Calculated properties

Compound, Symmetry, Case, Method, Remark, Result, experimental value
ZrMoGe(0 0 1) surface, Pnma, 12.4 Å thick film, PBEsol, -, average DOS within approximately ±0.2 eV of the Fermi level 0.578 states/eV per atom, -
TiTaRu2, Cmmm, "Nb substituting for Ti (Nb_Ti) (site 2 of 2), sublattice concentration 1/6", HSE06, -, average DOS within approximately ±0.4 eV of the Fermi level 0.616 states/eV per atom, -
MgGaAlS3Te, P1, -, HSE06, -, volume per atom 24.7 Å3/atom, -
rock-salt neodymium(III) nitride, -, -, PET-OMat-S (machine-learned potential), -, volume per atom 17.2 Å3/atom, volume 17.08 Å³/atom (diffraction)
TaCo2Al, Fm-3m, "Mn substituting for Al (Mn_Al), sublattice concentration 1/8", r²SCAN, -, "cell parameter a 5.925 Å; ⟨dNN⟩ (dopant site, 8-fold coordination) 2.563 Å; relative change in volume per atom 0.143 %", -
Fe2CoNi3, Cmmm, "(100) surface, 3.5 Å film", r²SCAN+rVV10, -, average DOS within approximately ±0.2 eV of the Fermi level 0.851 states/eV per atom; spin polarization near EF -64.30 %; largest on-site spin moment 3.205 μB, -
ZrGe3O8, P2, -, SCAN, doubtful: it includes the strain energy of another functional's geometry, ΔHf -2.27 eV/atom, -
Mo3SiGe5, C2, -, PBEsol, -, spectral reflectance at 589 nm 54.21 %; index of refraction at 589 nm 4.968; imaginary part of the refractive index at 589 nm 2.789; index of refraction at 193 nm 1.924; imaginary part of the refractive index at 193 nm 3.617, -
InGa3Se3S, R3m, "Al substituting for Ga (Al_Ga) (next to 1 Ga and 3 S), sublattice concentration 1/12", rVV10, -, energy of substitution -0.61 eV, -
MgPbSSe(11-20) surface, P-6m2, 3.9 Å thick film, HSE06@PBE, -, EA 3.13 eV, -
MgScHf, -, "(100) surface slab, approx. thickness 8 Å, In instead of the outermost Mg", mBEEF, -, calculated Eg 0.00 eV, -
FrRbCu2Te2(0 1 0) surface, Cm, 4.3 Å thick film, r²SCAN+rVV10, -, surface energy 0.52 J/m^2, -